1. chalcopyrite CuBSe2: PET-MAD-S 1.6 (machine-learned potential) V/N 16.9 Å³ per atom
2. MgAu2Se4 (I41/a): DFT-PBEsol V/N 21.7 Å³ per atom
3. Rb2LaBiTe4 (P2/m): DFT (LDA) V/N 37.6 Å³ per atom
4. Ta3Nb2Mo (Cmmm): TM V/N 17.4 Å³ per atom
5. Sr2Ga2Al2TeS7 (Cm), -2.4% uniaxial strain along [100]: PET-OMAD-S (machine-learned potential) V/N 23.6 Å³ per atom
6. Hg3Zn2Se5 (R3m): DFT-r2SCAN V/N 26.7 Å³ per atom
7. Hf3GeO8 (Immm, orthorhombic): TM V/N 11.7 Å³ per atom
8. Ga3Nb3Ti3ZrHf2 (Cmm2, orthorhombic): DFT-PBEsol V/N 17.4 Å³ per atom
9. BiHgSbF8 (Cm, monoclinic): DFT-r2SCAN V/N 15.9 Å³ per atom
10. 2H-WS2 (P63/mmc), at 2 GPa: PET-OMat-S+D3(BJ) (machine-learned potential) V/N 17.0 Å³ per atom [observed: WS2 (P63/mmc) at ambient pressure: volume 17.68 Å³/atom (diffraction)]
11. eta-Sn4Au (Ccce, orthorhombic), -1.6% isotropic strain within the (010) plane: DFT-HSE06 V/N 25.1 Å³ per atom [observed: unstrained Sn4Au (Aea2): volume 24.84 Å³/atom (diffraction)]
12. wurtzite CdTe (P63mc), +1.5% biaxial strain in the (11-20) plane: DFT-PBEsol V/N 34.9 Å³ per atom [observed: unstrained CdTe (F-43m): volume 34.01 Å³/atom (diffraction)]
13. ordered Sn0.125Si0.875 (I-42m, tetragonal), pressure: 2 GPa: GFN1-xTB (tight binding) V/N 22.4 Å³ per atom
14. SrBa2SiCl2 (Immm, orthorhombic): DFT-HSE06 V/N 35.3 Å³ per atom
15. Ga2AlRb3O6 (C2/m, monoclinic): MACE-MPA-0 (machine-learned potential) V/N 13.3 Å³ per atom
16. TiHfN2O (I4mm, tetragonal): MACE-MPA-0 (machine-learned potential) V/N 15.9 Å³ per atom
17. InAl2 (Pmmn, orthorhombic): DFT-PBEsol V/N 19.7 Å³ per atom
18. TlCuSe2 (I-42d, tetragonal): DFT-r2SCAN V/N 25.7 Å³ per atom [observed: volume 24.81 Å³/atom (diffraction)]
19. NbOsP (F-43m): DFT-r2SCAN V/N 16.9 Å³ per atom
20. MnSr2O3 (Immm, orthorhombic): DFT-HSE06 V/N 14.8 Å³ per atom
21. Pt3STe4Se (R3): HSE06+D3(BJ) V/N 21.3 Å³ per atom
22. ordered RbSr0.5Ca0.5As (P-4m2, tetragonal): DFT-r2SCAN V/N 37.4 Å³ per atom
23. Zn3BeTe4 (I-42m, tetragonal): DFT-r2SCAN V/N 27.0 Å³ per atom
24. GaB4As2P2Sb (P1, triclinic): DFT (LDA) V/N 14.7 Å³ per atom
25. CoPd7 (Fm-3m, cubic): r²SCAN+rVV10 V/N 14.4 Å³ per atom
26. AgCu3Sc4 (Im-3m, cubic): DFT-PBEsol V/N 17.4 Å³ per atom
27. Au3RbTe2 (P-3m1, trigonal): PBEsol+D3(BJ) (remark: doubtful: it relaxed to a cell whose proportions differ from the given one's by over 8%) V/N 28.1 Å³ per atom
28. CuIrCaSi2 (I-4m2, tetragonal): SOGGA11 V/N 17.3 Å³ per atom
29. Mg3ScAg4 (P4/mmm): DFT-PBEsol V/N 18.2 Å³ per atom
30. cinnabar-type mercuric selenide (P3_221, trigonal): r²SCAN+D3(BJ) V/N 26.4 Å³ per atom [observed: HgSe (F-43m): volume 28.07 Å³/atom (diffraction)]
31. CsNa2P (R-3m): DFT-HSE06 V/N 32.6 Å³ per atom
32. Al3CoPt2 (P4/mmm, tetragonal), -0.75% [110] uniaxial strain: PET-OMAD-S (machine-learned potential) V/N 13.2 Å³ per atom